Calculated properties

DFT-PBEsol predicts that 2H-carborundum (P63mc) has a calculated widest gap in the density of states around E_F of 2.142 eV and a calculated energy of the lowest unoccupied state relative to the highest occupied state of 2.142 eV. When it is measured, the band gap is 3.3 eV (2H).

rev-vdW-DF2 predicts that ordered W0.5Mo0.5S0.5Se1.5 (P3m1) has a calculated widest gap in the density of states around E_F of 0.786 eV and a calculated energy of the lowest unoccupied state relative to the highest occupied state of 0.786 eV.

DFT (r2SCAN) predicts that ordered AlAs0.75P0.25 (P-43m) has a calculated widest gap in the density of states around E_F of 1.705 eV and a calculated energy of the lowest unoccupied state relative to the highest occupied state of 1.705 eV.

DFT-PBE predicts that Sn substituting for As (site 1 of 2) in Na2LiGaAs2 (Cmce) (1 in 8) (remark: doubtful: the moment doesn't fit the electron count, so bands are partly filled on this k-mesh) has a calculated widest gap in the density of states around E_F of 0.364 eV and a calculated energy of the lowest unoccupied state relative to the highest occupied state of 0.000 eV.

DFT-PBE predicts that neutral Al_P in Ga2AlPAs2 (I-4m2) (biaxial ε_∥ = +2%, (001) plane in the ordered lattice's basis, cell size 30 atoms) has a calculated widest gap in the density of states around E_F of 0.476 eV and a calculated energy of the lowest unoccupied state relative to the highest occupied state of 0.000 eV.

hybrid DFT (HSE06) gives zinc blende cadmium(II) selenide a calculated widest gap in the density of states around E_F of 1.568 eV and a calculated energy of the lowest unoccupied state relative to the highest occupied state of 1.568 eV. Experiment gives it a band gap of 1.67 eV (zincblende).

HSE06@PBE predicts that neutral P_As (next to 4 In) in ordered In0.6Al0.4P0.2As0.8 (Cm) (30 atoms per supercell) has a calculated widest gap in the density of states around E_F of 1.236 eV and a calculated energy of the lowest unoccupied state relative to the highest occupied state of 1.236 eV.

vdW-DF-cx predicts that WMo3SeTe7 (P3m1) has a calculated widest gap in the density of states around E_F of 0.322 eV and a calculated energy of the lowest unoccupied state relative to the highest occupied state of 0.322 eV.

DFT-PBE predicts that a neutral Hf vacancy (site 3 of 5) in GeHf5N8 (Pm) (28-atom cell) has a calculated widest gap in the density of states around E_F of 0.946 eV and a calculated energy of the lowest unoccupied state relative to the highest occupied state of 0.162 eV.

optB88-vdW predicts that antifluorite dilithium sulfide has a calculated widest gap in the density of states around E_F of 3.457 eV and a calculated energy of the lowest unoccupied state relative to the highest occupied state of 3.457 eV.

r²SCAN+D3(BJ)-ATM gives Te_Sb (site 1 of 7) in Ga4Al3Sb7 (Cm) (site fraction 1/21) a calculated widest gap in the density of states around E_F of 0.890 eV and a calculated energy of the lowest unoccupied state relative to the highest occupied state of 0.000 eV.

HSE06@PBE gives Te substituting for S in chalcopyrite AgAlS2 (I-42d) (1 in 16) a calculated widest gap in the density of states around E_F of 2.672 eV and a calculated energy of the lowest unoccupied state relative to the highest occupied state of 2.672 eV. Measurements on undoped AgAlS2 (I-42d) find a band gap of 3.13 eV (single crystal, room-temperature gap).

DFT (r2SCAN) gives AlGa2As3 (Imm2) a calculated widest gap in the density of states around E_F of 1.193 eV and a calculated energy of the lowest unoccupied state relative to the highest occupied state of 1.193 eV.

DFT (LDA) predicts that neutral Si_Ge (site 3 of 3) in ordered Ge0.3Si0.7 (R3m) (30 atoms per supercell) has a calculated widest gap in the density of states around E_F of 0.553 eV and a calculated energy of the lowest unoccupied state relative to the highest occupied state of 0.553 eV. Experiment gives Ge0.3Si0.7 (alloy, amorphous) an optical gap of 1.55 eV (film, hydrogenated (a-Si1-xGex:H), glow discharge).

HSE06@PBE gives Pb_Sn in tetragonal barium tin tetrafluoride (site fraction 1/4) a calculated widest gap in the density of states around E_F of 4.123 eV and a calculated energy of the lowest unoccupied state relative to the highest occupied state of 4.123 eV.

PBE0 predicts that ordered Al0.5In1.5S3 (R3) has a calculated widest gap in the density of states around E_F of 2.669 eV and a calculated energy of the lowest unoccupied state relative to the highest occupied state of 2.669 eV.

DFT (LDA) gives ordered Ga0.25Al0.75N (P3m1) (ε_biaxial = +3%, strain plane (0001)) a calculated widest gap in the density of states around E_F of 2.961 eV and a calculated energy of the lowest unoccupied state relative to the highest occupied state of 2.961 eV. As measured, Ga0.25Al0.75N (alloy, P63mc) has a band gap of 5.2 eV (film, doped, 295 K, photoluminescence).

PBEsol0 predicts that H4CoO2Cl2 (C2/m) has a calculated widest gap in the density of states around E_F of 4.993 eV, a calculated energy of the lowest unoccupied state relative to the highest occupied state of 4.993 eV and a largest atomic spin magnetic moment of 2.699 Bohr magnetons. Experiment gives it an ordered moment of 3.3 μB (for Co).

optB86b-vdW gives ordered Hf0.5Ti0.5O2 (I-4m2) a calculated widest gap in the density of states around E_F of 2.227 eV and a calculated energy of the lowest unoccupied state relative to the highest occupied state of 2.227 eV. When Hf0.5Ti0.5O2 (orthorhombic, Pbcn) is measured, the optical gap is 3.42 eV (film, annealed, indirect allowed transition, XPS Hf:Ti 0.38:0.62, optical absorption).

DFT (r2SCAN) gives P_C in cubic diamond (carbon) (site fraction 1/54) a calculated widest gap in the density of states around E_F of 3.889 eV and a calculated energy of the lowest unoccupied state relative to the highest occupied state of 0.000 eV. Measurements on C (diamond, Fd-3m) find a band gap of 5.45 eV (undoped).

r²SCAN+D3(BJ) gives CuAu-ordered InGaP2 (P-4m2) a calculated widest gap in the density of states around E_F of 1.440 eV and a calculated energy of the lowest unoccupied state relative to the highest occupied state of 1.440 eV. Measurements on Ga0.5In0.5P (alloy, F-43m) find a band gap of 1.98 eV.

DFT (r2SCAN) predicts that Bi substituting for Mg (site 1 of 2) in Mg2TiGeO6 (R3) (1 in 8) (remark: doubtful) has a calculated widest gap in the density of states around E_F of 2.511 eV.

PBE0 gives neutral O_i in ordered Mg0.25Zn0.75O (P3m1) (32 atoms per supercell) a calculated widest gap in the density of states around E_F of 3.658 eV and a calculated energy of the lowest unoccupied state relative to the highest occupied state of 3.658 eV. As measured, Mg0.25Zn0.75O (alloy, P63mc) has a band gap of 3.83 eV (film, optical absorption).

hybrid DFT (HSE06) gives ordered Zn0.5Cd0.5Ge0.5Si0.5O3 (R3) a calculated widest gap in the density of states around E_F of 4.311 eV and a calculated energy of the lowest unoccupied state relative to the highest occupied state of 4.311 eV.